Computed values

Formula; Space group; System; Theory; Remark; Result; measured
Mo4FeCoB4; P4/m; -; GGA-PBE; -; net spin moment 0.2 μB per atom; -
rock-salt RbBr; Fm-3m; -; GGA-PBE; -; "cell parameter a 7.022 Å; mass per unit volume 3.173 g/cm^3; average nearest-neighbor distance 3.511 Å"; a = 6.87 Å (NaCl structure), density 3.378 g/cm³ (single crystal, 220 K)
forsterite (Mg₂SiO₄); -; -4.5% uniaxial strain along [100]; GGA-PBEsol; -; "cell parameter a 9.734 Å; b-axis length 6.059 Å; cell parameter along the c axis 4.798 Å; mass per unit volume 3.302 g/cm^3; average nearest-neighbor distance 1.754 Å; minimum distance from Mg to its nearest neighbors 1.990 Å"; "Mg2SiO4 (Pnma): a = 10.196 Å (298 K, powder XRD, on the paper's own axes); unstrained Mg2SiO4 (forsterite, Pnma): density 3.214 g/cm³ (298 K)"
L12 ZrRh₃; -; -; GGA-PBEsol; -; average volume per atom 15 Å³/atom; volume 15.06 Å³/atom (diffraction)
RuPt2Te6; C2/m; -; LDA; doubtful: it includes the strain energy of another functional's geometry; enthalpy of formation -0.3 eV/atom; -
SnPbGe₂ (tin lead germanide); P4̄m2, tetragonal; -; GGA-PBEsol; doubtful; N(E) within ~0.2 eV of EF 0.139 states/eV per atom; -
fluorite-type LuH₂; Fm3̄m, cubic; -; PET-MAD-S 1.6 (machine-learned potential); -; "G_VRH 88.44 GPa; E_Hill 200.5 GPa; c11 194.8 GPa; c12 39.44 GPa; c44 96.45 GPa; Voigt-Reuss-Hill Poisson ratio ν_VRH 0.134"; -
Zn₄VN₄ (zinc vanadium nitride); P4̄3m, cubic; at 10 GPa; HSE; -; net spin moment 0.1 μB per atom; -
Zn₃InGaO₆ (zinc indium gallium oxide); R3m, rhombohedral; -1.5% uniaxial strain along [0001]; PET-MAD-S 1.6 (machine-learned potential); -; "ΔE vs. the undeformed cell 1.518 meV per atom; tension-positive uniaxial stress -2.791 GPa"; -
Mg-Lu compound Mg₃Lu; Pm3̄m, cubic; -; GGA-PBEsol; -; average volume per atom 24 Å³/atom; -
ordered MgScAl₀.₅Ga₀.₅O₄; Pm, monoclinic; +0.8% uniaxial strain along [100]; LDA; doubtful: the differences between the cells may be largely numerical noise or rounding; effective mass of electrons 0.46 m_0; -
ordered CGe₀.₅Si₂.₅; Cm, monoclinic; -; GGA-PBEsol; -; average volume per atom 15 Å³/atom; -
rock-salt TiN; -; +1% uniaxial strain along [110]; GGA-PBEsol; -; "N(E) within ~0.2 eV of EF 0.406 states/eV per atom; average electron speed at the Fermi level 7.251 10⁵ m/s; ΔE vs. the undeformed cell 1.226 meV per atom; tension-positive uniaxial stress 4.568 GPa"; -
In5GaAs6; Pm; -; GGA-PBE; -; average volume per atom 28 Å³/atom; -
β-quartz SiO₂; -; -; GGA-PBEsol; -; calculated minimum direct band gap 5.681 eV; SiO2 (P42/mnm): optical gap 8.75 eV (single crystal, 290 K, optical absorption threshold)
NaFe2O3; P-3m1; -0.75% uniaxial strain along [1-100]; GGA-PBE; not the ground state; average volume per atom 11 Å³/atom; unstrained NaFe2O3 (P-3m1): volume 10.42 Å³/atom (diffraction)
ordered NbAs₀.₅P₀.₅; Imm2, orthorhombic; -; AM05; -; average volume per atom 16 Å³/atom; -
InAlN2; P3m1; -; PW91; doubtful: it includes the strain energy of another functional's geometry; enthalpy of formation -0.6 eV/atom; -
ScB₃N₄; Cm, monoclinic; -; GGA-PBEsol; -; avg. NN distance at the B site (4 neighbors) 1.693 Å; -
MgZn₅O₆ (magnesium zinc oxide); R3, rhombohedral; +3% biaxial strain in the (10-10) plane; MACE-MPA-0+D3(BJ) (machine-learned potential); -; "ΔE vs. the undeformed cell 12.62 meV per atom; average in-plane normal stress (+ tensile, − compressive) 5.653 GPa"; -
BiFeS₃ (bismuth iron sulfide); R3m, rhombohedral; at 4 GPa; SevenNet-0 (machine-learned potential); doubtful: it relaxed to a cell whose proportions differ from the given one's by over 8%; average volume per atom 18 Å³/atom; -
In6P5As; C222; +3% biaxial strain in the (001) plane, other dimensions held; GFN1-xTB (tight binding); -; "ΔE vs. the undeformed cell 19.46 meV per atom; average in-plane normal stress (+ tensile, − compressive) 3.637 GPa"; -
Co₃IrSi₈ (cobalt iridium silicide); C2/m, monoclinic; -; r²SCAN; -; enthalpy of formation -0.4 eV/atom; -
Mg₄GeBr₄; P4̄3m, cubic; -; PBE0; -; calculated VBM–CBM gap 2.1 eV; -
CsBiF₄ (cesium bismuth fluoride); R3̄m, rhombohedral; at 6 GPa; r²SCAN; -; average volume per atom 18 Å³/atom; -
Ba₂HfTe₄ (barium hafnium telluride); I4/mmm, tetragonal; +0.8% biaxial strain in the (001) plane; GGA-PBEsol; -; out-of-plane strain normal to (001) -0.438 %; -
ReO3-type WO₃; -; -3% biaxial strain in the (110) plane, other dimensions held; LDA; -; "ΔE vs. the undeformed cell 49.27 meV per atom; average in-plane normal stress (+ tensile, − compressive) -21.16 GPa"; -
ordered PbS₀.₂Se₀.₈; Immm, orthorhombic; +2.4% uniaxial strain along [001]; r²SCAN; -; "hole conductivity effective mass (directional harmonic mean) 0.144 m_0; ΔE vs. the undeformed cell 2.996 meV per atom; tension-positive uniaxial stress 1.404 GPa"; -
Pb₆SSe₂Te₃; C2, monoclinic; -; GGA-PBE; -; "minimum distance from Pb to its nearest neighbors 2.919 Å; maximum first-shell Pb–neighbour separation r_max 3.412 Å"; -
CuPt-ordered GaAlAs2; R3m; -; GGA-PBE; -; average volume per atom 24 Å³/atom; -
BiS (bismuth sulfide); Fm3̄m, cubic; -; MS2; -; "N(E) within ~0.2 eV of EF 0.740 states/eV per atom; average electron speed at the Fermi level 8.141 10⁵ m/s"; -
ordered Si₀.₅Ge₀.₅; Pmm2, orthorhombic; -; GGA-PBE; -; average volume per atom 22 Å³/atom; -